Calculated properties

- tin(IV) selenide (space group I$\bar{4}$2d), at the lattice parameters of GeSe$_2$: HSE06@PBE theoretical minimum direct band gap 1.882 eV; vs lab value: unstrained SnSe2 (P-3m1): smallest direct gap 1.62 eV (optical measurement)
- Zr$_2$SrBaO$_6$ (space group Amm2), biaxially strained by -0.5% in the (001) plane: PBE theoretical minimum direct band gap 3.568 eV